Simulation summary

| formula | space group | functional | cell volume per atom [Å³ per atom] | measured |
|---|---|---|---|---|
| Ta₅B₆ | Cmmm, #65 | PBE | 10.8 | volume = 10.61 Å³/atom (diffraction) |
| Ba₃(BO₃)As | P6₃/mmc, #194 | PBE | 23.4 | volume = 22.50 Å³/atom (diffraction) |
| Cs3AcF6 | R-3 | r2SCAN | 28.9 | - |
| AlP3O9 | R-3 | r2SCAN+rVV10 | 16.6 | AlP3O9 (P21/c): volume = 13.98 Å³/atom (296 K, diffraction) |
| Rb₂VBr₄F₂ | I4/mmm, #139 | r2SCAN+U+rVV10 | 28.1 | - |
| Si₂As₄O₉F₂ | C2, #5 | PBE | 18.4 | - |
| TlBiO₂ | P2/c, #13 | r2SCAN+rVV10 | 19.9 | - |
| perovskite rubidium manganese trifluoride | Pm3̄m, #221 | r2SCAN | 15.2 | - |